rutile CoF2
functional: DFT (r2SCAN)
remark: not the ground state
net spin moment: 1.00 μB per atom

CaCrCl5 (space group C2/c), on the lattice of CaTiCl5
functional: DFT (PBE)
net spin moment: 0.43 μB per atom

CrRhK6F12 (space group R-3m, #166)
functional: DFT (PBE)
net spin moment: 0.15 μB per atom

MoHfO4 (space group P2_1/c, #14)
functional: DFT (PBEsol)
net spin moment: 0.33 μB per atom

Al2Ni9Ge (space group P4/mmm, #123)
functional: DFT (PBEsol)
remark: doubtful
net spin moment: 0.13 μB per atom

FeCu (space group P-6m2, #187), biaxially strained by -1% in the (10-10) plane
functional: DFT (PBEsol)
net spin moment: 1.17 μB per atom
measured: unstrained FeCu (alloy, Fm-3m): saturation moment per atom = 1.162 μB (0 K, saturation magnetization)

MnSbS2Br (space group C2/m, #12), AFM, alternating (001) planes
functional: DFT (PBE)
net spin moment: 0.00 μB per atom

TiNiNa2O4 (space group P2/m, #10), biaxially strained by +0.75% in the (100) plane
functional: hybrid DFT (HSE06)
net spin moment: 0.25 μB per atom

NiCo2Fe (space group Pmm2, #25)
functional: RPBE
net spin moment: 1.66 μB per atom

V4HfS5Se5 (space group P3m1, #156), at 1 GPa
functional: optB86b-vdW
net spin moment: 0.20 μB per atom

WVZr2Se8, ultrathin sheet, under an in-plane biaxial strain of +1.2%
functional: DFT (PBEsol)
remark: not the ground state; doubtful
net spin moment: 0.16 μB per atom

Fe20W3C6 (space group Fm-3m, #225)
functional: DFT (PBE)
net spin moment: 1.00 μB per atom

CrNaO2 (space group C2/m, #12), biaxially strained by -3% in the (001) plane
functional: mBJ
net spin moment: 0.00 μB per atom

ordered Cs0.5Na3.5NiO3 (space group C2/m, #12)
functional: DFT (r2SCAN)
net spin moment: 0.00 μB per atom

Cs2CrV4O13 (space group Cm)
functional: DFT (r2SCAN)
net spin moment: 0.10 μB per atom

V2SrBa2O7 (space group I4/mmm, #139)
functional: DFT (r2SCAN)
net spin moment: 0.00 μB per atom

Al2FeLaO6 (space group Fm-3m, #225)
functional: DFT (PBEsol)
remark: not the ground state
net spin moment: 0.50 μB per atom

Al3Fe2Y (space group P6/mmm, #191)
functional: DFT (PBE)
net spin moment: 0.48 μB per atom

Ni2Pt3Co3 (space group R3m, #160)
functional: DFT (PBEsol)
net spin moment: 0.94 μB per atom

MnPS3 (space group C2/m, #12), biaxially strained by -0.8% in the (001) plane
functional: DFT (LDA)
net spin moment: 0.00 μB per atom

VMoS3Se (space group P3m1, #156), biaxially strained by -2.4% in the (0001) plane
functional: DFT (LDA)
net spin moment: 0.00 μB per atom

thortveitite-type Mn2P2O7, biaxially strained by +0.5% in the (100) plane
functional: AM05
net spin moment: 0.91 μB per atom

bcc Fe (space group Im-3m, #229)
functional: DFT (PBE)
net spin moment: 2.19 μB per atom
measured: saturation moment per atom = 2.22 μB (ground state)

Cr2FeSe4 (space group Fd-3m, #227), at the lattice parameters of FeCr2S4
functional: DFT (PBEsol)
net spin moment: 0.34 μB per atom

Mn6GaBi (space group P-6m2)
functional: r²SCAN+rVV10
net spin moment: 2.27 μB per atom

TiTlOSe (space group Pmm2, #25)
functional: PW91+U
net spin moment: 0.11 μB per atom

Cu2Co (space group P-3m1, #164)
functional: LDA (VWN)
net spin moment: 0.48 μB per atom

AlCo (space group C2/m, #12), moments aligned ferromagnetically
functional: DFT (PBEsol)
net spin moment: 0.14 μB per atom

Mn3Fe2O8 (space group Cmce, #64)
functional: PBE+U
net spin moment: 0.08 μB per atom

SnMnLa2O6 (space group Fm-3m, #225), at 10 GPa
functional: DFT (r2SCAN)
net spin moment: 0.48 μB per atom

NiHgCsF6 (space group Imma, #74)
functional: DFT (r2SCAN)
net spin moment: 0.00 μB per atom

L10 GaMn
functional: DFT (PBEsol)
net spin moment: 1.20 μB per atom